| Formula | Symmetry | System | Functional | Result | experiment |
|---|---|---|---|---|---|
| Sr2ZrTiO6 | Fm-3m | +1% uniaxial strain along [111] | DFT (PBE) | calculated E_gap 2.48 eV | - |
| CaCl4Zn | - | ultrathin sheet | rSCAN | electron affinity 3.45 eV | - |
| Al3InO6 | R3, no. 146 | +0.75% (10-10) biaxial strain | PBE0@PBE | calculated smallest valence-to-conduction band gap at the same k-point 5.905 eV | - |
| CdO4SnZn | Imma, no. 74 | - | HSE06@PBE | calculated E_gap 2.08 eV | - |
| BaO6SrZr2 | P4/mmm, no. 123 | +2.4% (001) biaxial strain | DFT (PBEsol) | calculated E_gap 3.03 eV | - |
| Li2NPPb | P4/mmm, no. 123 | - | RPBE | volume 16.6 Å^3/atom | - |
| zirconium oxide sulfide | P-4m2, no. 115 | at 10 GPa | DFT (PBEsol) | volume 15.3 Å^3/atom | ZrOS (P213) at ambient pressure: volume 15.40 Å³/atom (diffraction) |
| scandium trichloride | R-3, no. 148 | +4.5% (0001) biaxial strain, out-of-plane dimension fixed | DFT (LDA) | harmonic average of the effective mass of holes over crystal directions 1.045 m_e; E_strained − E_unstrained 13.46 meV per atom; average of the two in-plane principal stresses (tension taken as positive) 2.432 GPa | - |